compound  space group  case  method  remark  result  experiment
NbV2TiO8  Pmmm, #47  +1.6% uniaxial strain along [100], other dimensions held  LDA  -  average DOS within approximately ±0.4 eV of the Fermi level 0.531 states/eV per atom; spin polarisation of the electronic states near the Fermi level 74.49 %; largest single-site spin moment (m_max) 1.274 Bohr magnetons  -
Hf7CN6  R-3m, #166  -  PBEsol  -  average DOS within approximately ±0.4 eV of the Fermi level 0.281 states/eV per atom  -
MoRe2O9  Cmmm, #65  at 9 GPa  r²SCAN  doubtful  average DOS within approximately ±0.4 eV of the Fermi level 0.274 states/eV per atom  -
NbGa3Li3O8  R-3m, #166  -  r²SCAN  doubtful  average DOS within approximately ±0.4 eV of the Fermi level 0.253 states/eV per atom  -
V2WNbS8  P-6m2, #187  no spin  PBE+D3(BJ)  doubtful  average DOS within approximately ±0.4 eV of the Fermi level 0.554 states/eV per atom  -
ReTi3Te8  P-6m2, #187  at 0.5 GPa  r²SCAN  -  average DOS within approximately ±0.4 eV of the Fermi level 0.458 states/eV per atom  -
Ti3Ta3Ru4Cu2  P-3m1  +1.2% biaxial strain in the (0001) plane  r²SCAN  doubtful: the average over energy may be far from the value at the Fermi level itself, and can even change the other way  average DOS within approximately ±0.4 eV of the Fermi level 0.526 states/eV per atom  -
hexagonal Laves phase Fe2Ti  -  +3.6% uniaxial strain along [0001]  PBE  doubtful  average DOS within approximately ±0.4 eV of the Fermi level 1.145 states/eV per atom; spin polarisation of the electronic states near the Fermi level -8.25 %; largest single-site spin moment (m_max) 1.718 Bohr magnetons; E_strain 12.60 meV per atom; longitudinal stress in uniaxial tension (+) or compression (−) 8.834 GPa  Fe2Ti (P63/mmc): ordered moment 1.4 μB (for Fe, the largest, on the 6h site, at 4 K)
Os2KS6  Fd-3m, #227  at 8 GPa  r²SCAN  -  average DOS within approximately ±0.4 eV of the Fermi level 0.689 states/eV per atom  -
SnSi2C3  Cm, #8  on the lattice of GeSi2C3  PBEsol  -  average DOS within approximately ±0.4 eV of the Fermi level 0.308 states/eV per atom  -
Ni2Co2Ti3Si5  Pmm2, #25  +2% biaxial strain in the (001) plane  PBEsol  -  average DOS within approximately ±0.4 eV of the Fermi level 0.445 states/eV per atom  -
HfNbTi2O8  Cm  +1.5% biaxial strain in the (001) plane  PBEsol  doubtful  average DOS within approximately ±0.4 eV of the Fermi level 0.355 states/eV per atom  -
MnCo10Fe3  P3m1, #156  -  r²SCAN  -  average DOS within approximately ±0.4 eV of the Fermi level 0.895 states/eV per atom; spin polarisation of the electronic states near the Fermi level -54.78 %; largest single-site spin moment (m_max) 2.737 Bohr magnetons  -
ordered MoSe0.75Te1.25  Pm, #6  -  rVV10  doubtful: the average over energy may be far from the value at the Fermi level itself, and can even change the other way  average DOS within approximately ±0.4 eV of the Fermi level 0.367 states/eV per atom  -
MoZrCS  P-6m2, #187  -  PBEsol  -  average DOS within approximately ±0.4 eV of the Fermi level 0.525 states/eV per atom  -
Sn2CuAu  R3, #146  +2% biaxial strain in the (0001) plane  RPBE  -  average DOS within approximately ±0.4 eV of the Fermi level 0.412 states/eV per atom; E_strain 6.378 meV per atom; avg. in-plane stress (+ = tension) 2.032 GPa  -
Ni2In3Al  Cmmm  -  AM05  -  average DOS within approximately ±0.4 eV of the Fermi level 0.462 states/eV per atom  -
W3HfSe6Te2  Pmm2  -  PBE+D3(BJ)  -  average DOS within approximately ±0.4 eV of the Fermi level 0.308 states/eV per atom  -
V3Nb2TaN6  Pm, #6  -3% uniaxial strain along [010], other dimensions held  PBEsol  -  average DOS within approximately ±0.4 eV of the Fermi level 0.164 states/eV per atom; E_strain 17.95 meV per atom; longitudinal stress in uniaxial tension (+) or compression (−) -20.49 GPa  -
PtMnAs  F-43m, #216  spins ferromagnetic  PBE  -  average DOS within approximately ±0.4 eV of the Fermi level 0.302 states/eV per atom; spin polarisation of the electronic states near the Fermi level 79.53 %; largest single-site spin moment (m_max) 3.705 Bohr magnetons  -
IrMoO5  Pmma  +2.4% shear strain between [001] and [010]  optB88-vdW  -  average DOS within approximately ±0.4 eV of the Fermi level 0.401 states/eV per atom; E_strain 1.362 meV per atom; shear stress 1.544 GPa  -
FeMnAs  P4/nmm, #129  +3% uniaxial strain along [110], other dimensions held  PBE  -  average DOS within approximately ±0.4 eV of the Fermi level 0.745 states/eV per atom; largest single-site spin moment (m_max) 3.376 Bohr magnetons; E_strain 7.962 meV per atom; longitudinal stress in uniaxial tension (+) or compression (−) 5.638 GPa  unstrained FeMnAs (tetragonal, P4/nmm): ordered moment 3.6 μB (for Mn, 290 K)
Au3Fe3O8  R32, #155  -1% biaxial strain in the (0001) plane  PBE  -  average DOS within approximately ±0.4 eV of the Fermi level 0.581 states/eV per atom; spin polarisation of the electronic states near the Fermi level -57.82 %; largest single-site spin moment (m_max) 2.447 Bohr magnetons; E_strain 1.099 meV per atom; avg. in-plane stress (+ = tension) -1.391 GPa  -
PbSiGe2  P3m1  on the lattice of SnSiGe2  LAK  -  average DOS within approximately ±0.4 eV of the Fermi level 0.098 states/eV per atom  -
Ru9MoNb2  P4/mmm, #123  -  r²SCAN  -  average DOS within approximately ±0.4 eV of the Fermi level 0.992 states/eV per atom  -
InCa  I4/mmm, #139  -  LDA  -  average DOS within approximately ±0.4 eV of the Fermi level 0.434 states/eV per atom  -
ordered TiSe1.25Te0.75  Pm, #6  on the lattice of Mo4Se5Te3  r2SCAN+D3(BJ)  -  average DOS within approximately ±0.4 eV of the Fermi level 0.483 states/eV per atom  -
Co  Fm-3m, #225  spins alternating (111) planes  MS2  -  average DOS within approximately ±0.4 eV of the Fermi level 1.057 states/eV per atom; largest single-site spin moment (m_max) 1.247 Bohr magnetons  Co (cubic close-packed (fcc), nanocrystalline, Fm-3m): ordered moment 1.8 μB (film, 21.6 nm, for Co, 300 K, SQUID magnetometry)
Al6Cu4NiRu  P2/m, #10  -  LDA  -  average DOS within approximately ±0.4 eV of the Fermi level 0.308 states/eV per atom  -
Co3Mn3S8  R-3m, #166  +2.4% biaxial strain in the (0001) plane, other dimensions held  PBE  -  average DOS within approximately ±0.4 eV of the Fermi level 0.583 states/eV per atom; spin polarisation of the electronic states near the Fermi level 29.35 %; largest single-site spin moment (m_max) 3.110 Bohr magnetons; avg. in-plane stress (+ = tension) 3.638 GPa  -
SbBN2  Amm2, #38  on the lattice of AlBN2  r²SCAN  -  average DOS within approximately ±0.4 eV of the Fermi level 0.282 states/eV per atom  -
SnTiS4  Cm, #8  -2% biaxial strain in the (100) plane  PBE+D3(BJ)  -  average DOS within approximately ±0.4 eV of the Fermi level 0.185 states/eV per atom; E_strain 7.601 meV per atom; avg. in-plane stress (+ = tension) -2.904 GPa  -